Computed values

BiMgSbTeO8 (C2) was studied in HSE06, where its calculated bandgap equals 3.5 eV.
BaAgScTe3 (Cmcm) was studied in r2SCAN, where its calculated bandgap equals 0.7 eV.
NaCaPbInSe4 (Imma) was studied in HSE06, where its calculated bandgap equals 0.3 eV.
Within HSE06, MgBe3Ge4S8Cl8 (Cc) is found to have a calculated bandgap of 3.7 eV.
PtSnO4 (platinum tin oxide) (P2_12_12) was studied in HSE06, where its calculated bandgap equals 2.5 eV.
MgGa2S4 (magnesium gallium sulfide) (Fd-3m) was studied in evGW0, where its calculated bandgap equals 2.9 eV.
Within HSE06, ScTa3S6 (scandium tantalum sulfide) (R32) is found to have a calculated bandgap of 0.8 eV.
Within HSE06, MoS2 (P-6m2) is found to have a calculated bandgap of 1.8 eV.
Within r²SCAN+rVV10, ordered Mg0.25Cd0.75Sb2 (C222) is found to have a calculated bandgap of 0.5 eV.
Within r²SCAN+U, TiTaO4 (titanium tantalum oxide) (I4_1md) is found to have a calculated bandgap of 1.2 eV.
SrTe2 (strontium telluride) (P6_3/mmc) was studied in HSE06+D3, where its calculated bandgap equals 1.5 eV.
LaCo3O6 (lanthanum cobalt oxide) (C2/m) was studied in HSE06, where its calculated bandgap equals 4.1 eV.
Ba4InSb3O12 (P4/mmm) was studied in DD-r²SCANH with spin-orbit coupling, where its calculated bandgap equals 1.4 eV.
CH2O2F2·HF (P-1) was studied in r²SCAN0, where its calculated bandgap equals 10.7 eV.
RbTaN2 (rubidium tantalum nitride) (I-42d) was studied in HSE06, where its calculated bandgap equals 3.5 eV. As measured, RbTaN2 (Pbca) has a band gap of 2.5 eV (powder, diffuse reflectance).
Within HSE06, MgAl2SiP4 (I-4) is found to have a calculated bandgap of 2.1 eV.